{"formula": "Ga4AlAs2Bi3", "sg": "No. 44", "case": "on the lattice of Ga4AlAs2Sb3", "xc": "WC", "density of states within about 0.2 eV of the Fermi level [states/eV per atom]": 0.033}
{"formula": "YAg5", "sg": "No. 216", "xc": "HSE06", "calculated band gap [eV]": 0.0}
{"formula": "Ta2NbIn", "sg": "No. 123", "xc": "vdW-DF-cx", "volume [Å³/atom]": 19}
{"formula": "HgP2", "sg": "Pna21", "xc": "LDA", "electron effective mass [m_e]": 0.23}
{"formula": "Hf2CGe", "sg": "No. 160", "xc": "MACE-MPA-0 (machine-learned potential)", "remark": "without LO-TO splitting", "highest zone-center phonon [cm-1]": 446}
{"formula": "Na2AsPS4", "sg": "No. 1", "case": "+1% uniaxial strain along [001]", "xc": "PBEsol", "lowest optical phonon at the zone centre (negative if imaginary) [cm⁻¹]": 56.58, "mean electronic relative permittivity": 5.730, "long-wavelength refractive index (mean over directions)": 2.394}
{"formula": "Pt3Ag2", "sg": "C2/m", "xc": "r2SCAN", "volume [Å³/atom]": 16}
{"formula": "chalcopyrite silver aluminum selenide", "sg": "No. 122", "case": "-1% uniaxial strain along [001]", "xc": "HSE06", "remark": "without LO-TO splitting", "highest zone-center phonon [cm-1]": 365}
{"formula": "Ta3Ru", "sg": "No. 223", "xc": "HSE12s", "calculated band gap [eV]": 0.0}
{"formula": "In2BiSbTe4", "sg": "No. 10", "xc": "PBEsol", "remark": "without LO-TO splitting", "highest zone-center phonon [cm-1]": 117}
{"formula": "MgTe", "sg": "R-3m", "xc": "LDA", "volume [Å³/atom]": 31, "observed": "MgTe (P63mc): volume 33.00 Å³/atom (diffraction)"}
{"formula": "cubic barium zirconate", "case": "+2% uniaxial strain along [001], other dimensions held", "xc": "rSCAN", "calculated band gap [eV]": 3.7, "observed": "unstrained BaZrO3 (perovskite, Pm-3m): band gap 5.0 eV (powder, optical spectroscopy)"}
{"formula": "Ba4N2FBr", "sg": "No. 166", "xc": "r2SCAN-L", "volume [Å³/atom]": 26}
{"formula": "silver trifluoride", "sg": "No. 182", "case": "on the lattice of CuF3", "xc": "r2SCAN", "mean distance to the nearest neighbour [Å]": 1.970, "mean distance from the Ag site to its 6 nearest neighbours [Å]": 1.970}
{"formula": "GeSi5", "sg": "No. 44", "case": "+3% uniaxial strain along [001]", "xc": "GFN1-xTB (tight binding)", "energy relative to the unstrained cell [meV/atom]": 5.491, "uniaxial stress, positive in tension [GPa]": 2.679}
{"formula": "TiPtS2Se2", "sg": "P-3m1", "xc": "BEEF-vdW", "remark": "doubtful: it relaxed to a cell whose proportions differ from the given one's by over 8%", "formation energy [eV/atom]": -0.7}
{"formula": "CrAgSe4", "sg": "P2/m", "xc": "PBEsol", "calculated band gap [eV]": 0.0}
{"formula": "wurtzite gallium nitride", "sg": "No. 186", "xc": "WC", "calculated smallest direct gap [eV]": 1.720, "observed": "band gap 3.44 eV (2H, direct)"}
{"formula": "Y2CuZn", "sg": "No. 123", "xc": "MACE-MPA-0 (machine-learned potential)", "volume [Å³/atom]": 22}
{"formula": "SrRuTeO6", "sg": "No. 149", "case": "-1.6% uniaxial strain along [0001]", "xc": "MACE-MPA-0+D3(BJ) (machine-learned potential)", "volume [Å³/atom]": 14}
{"formula": "Mg6BeSe3Te4", "sg": "No. 160", "xc": "mBJ", "electron effective mass [m_e]": 0.26}
{"formula": "BaPdGa", "sg": "P-6m2", "xc": "vdW-DF3-opt1", "volume [Å³/atom]": 26}
{"formula": "K2CaTiS4", "sg": "No. 10", "xc": "BEEF-vdW", "lowest optical phonon at the zone centre (negative if imaginary) [cm⁻¹]": -168.2}
{"formula": "Y2Ru2Zn", "sg": "No. 71", "case": "+3.6% shear strain between [010] and [100]", "xc": "PET-MAD-S 1.6 (machine-learned potential)", "energy relative to the unstrained cell [meV/atom]": 3.571, "shear stress [GPa]": 1.605}
{"formula": "C2BiO3", "sg": "C2/m", "xc": "HSE06+D3", "remark": "doubtful: two programs disagree under rVV10", "lowest optical phonon at the zone centre (negative if imaginary) [cm⁻¹]": 71.37}
{"formula": "YNiHgGe2", "sg": "I-4m2", "case": "+0.75% biaxial strain in the (001) plane", "xc": "MACE-MPA-0 (machine-learned potential)", "energy relative to the unstrained cell [meV/atom]": 0.723, "mean in-plane stress, positive in tension [GPa]": 0.787}
{"formula": "IrPb", "sg": "No. 194", "xc": "r2SCAN+SOC", "density of states within about 0.4 eV of the Fermi level [states/eV per atom]": 0.619}
{"formula": "iridium pernitride", "sg": "No. 14", "case": "+1.2% uniaxial strain along [010]", "xc": "HSE06", "calculated smallest direct gap [eV]": 1.869, "energy relative to the unstrained cell [meV/atom]": 3.478, "uniaxial stress, positive in tension [GPa]": 10.26}
{"formula": "Cu2Ga2SeTe3", "sg": "No. 5", "case": "-2.4% biaxial strain in the (001) plane", "xc": "r2SCAN", "volume [Å³/atom]": 25}
{"formula": "Hf2PdSi2", "sg": "No. 71", "case": "at 1.5 GPa", "xc": "HSE06", "lowest optical phonon at the zone centre (negative if imaginary) [cm⁻¹]": 123.3}
{"formula": "CdGe2Sn3Se6", "sg": "No. 12", "xc": "PET-OMAD-S (machine-learned potential)", "highest zone-centre vibration of the computed cell [cm⁻¹]": 151.1}
{"formula": "IrO2", "sg": "P42/mnm", "case": "+2% uniaxial strain along [100]", "xc": "rev-vdW-DF2", "volume [Å³/atom]": 11, "observed": "unstrained IrO2 (P42/mnm): volume 10.68 Å³/atom (diffraction)"}